DFT results

C15 Al₂Sc / optB88-vdW / atomic volume 18.1 Å³/atom
Ga₂BaGe₂O₈ (P2₁/c) / revPBE / high-frequency dielectric constant ε∞ 3.03
zinc-blende CuCl (F-43m) / AM05 / calculated bandgap energy 0.65 eV; vs experimental value: band gap = 3.4 eV (zincblende)
rhenium tetraboride (ReB₄) (P6₃/mmc) / PBE0 / polycrystalline shear modulus G 261 GPa / polycrystalline Young's modulus E 623 GPa / Poisson's ratio (polycrystalline average) 0.192 / elastic stiffness constant C11 640 GPa / elastic stiffness constant C12 130 GPa / elastic stiffness constant C13 116 GPa
chromium(III) oxide chloride (CrOCl) (Pmmn) / r2SCAN0 / magnetization M 1.00 μB per atom
tetragonal lanthanum oxide chloride (P4/nmm) / HSE06 / calculated minimum direct band gap 5.76 eV
rubidium tetrachlorocuprate(II) (Rb₂CuCl₄) (Cmce) / AM05 / elastic stiffness constant C33 20.3 GPa / elastic stiffness constant C44 10.6 GPa / elastic stiffness constant C66 5.4 GPa
Al₃Ni₂Ce (P6/mmm) / r2SCAN+rVV10 / a-axis length 5.247 Å / cell parameter along the c axis 4.010 Å; vs experimental value: a = 5.329, c = 4.052 Å (polycrystal, powder X-ray diffraction)
α-TeO2 (P41212) / revPBE+D3 (remark: of the electrons alone, at long wavelengths) / optical index n 2.43 / birefringence 0.173; vs experimental value: refractive index = 2.26 (at 633 nm), size of the birefringence = 0.16 (paratellurite, single crystal, at 589 nm)
zinc-blende beryllium telluride / r²SCAN / static relative permittivity 8.2
CaCu5-type lanthanum pentanickel / r2SCANh / a-axis length 4.968 Å / cell parameter along the c axis 3.931 Å; vs experimental value: a = 5.016, c = 3.982 Å (CaCu5 type)
caesium iodate (CsIO₃) (R3m) / optB86b-vdW / a-axis length 6.545 Å / cell parameter along the c axis 8.057 Å; vs experimental value: a = 6.605, c = 8.087 Å (296 K, diffraction)
CsCl-type ruthenium monoaluminide / PBE+D3 / magnetization M 0.00 μB per atom
Hg₃Cs₂I₈ (Cm) / r2SCAN+D4 / atomic volume 46.3 Å³/atom; vs experimental value: volume = 45.23 Å³/atom (294 K, diffraction)
EuOs4Sb12 (Im-3) / HSEsol / Debye temperature (ΘD) 302 K; vs experimental value: Debye temperature = 304 K (filled skutterudite, single crystal, calorimetric, with separate Einstein mode)
barite-type barium chromate(VI) / B3LYP / formation energy -2.48 eV per atom; vs experimental value: formation enthalpy = -1446 kJ/mol (298 K)
Li2In2SiSe6 (Cc) / PBE / calculated bandgap energy 1.49 eV; vs experimental value: band gap = 2.54 eV (powder)
In₂SrAs₂ (P6₃/mmc) / LDA / K0 54 GPa
L10 iron platinum (P4/mmm) / HSEsol / local spin moment on Fe 3.48 Bohr magnetons / local spin moment on Pt 0.36 Bohr magnetons; vs experimental value: ordered moment = 2.8 μB (for Fe, by neutron diffraction, on a bulk sample)
cuprous hydride (CuH) (P6₃mc) / OFR2 / a-axis length 2.816 Å / cell parameter along the c axis 4.518 Å; vs experimental value: a = 2.89, c = 4.61 Å (wurtzite, X-ray and neutron diffraction)
zinc-blende gallium monophosphide (F-43m) / SCAN / longitudinal acoustic velocity (vL) 6.30 km/s / transverse sound velocity 3.67 km/s / Debye temperature (ΘD) 443 K; vs experimental value: longitudinal speed of sound = 6.3 km/s, transverse speed of sound = 3.75 km/s, Debye temperature = 446 K (sphalerite)
rock-salt columbium carbide (Fm-3m) / optB86b-vdW (remark: the same as its TO mode, since it is a metal in this method) / νLO(Γ) 530 1/cm
Ga₃Pr₃Ge₂O₁₀S₃ (P-62c) / HSE06 (remark: 4f levels left out) / calculated bandgap energy 4.57 eV
face-centered cubic platinum / r2SCAN+D4 / a-axis length 3.930 Å; vs experimental value: a = 3.91 Å (fcc, X-ray diffraction)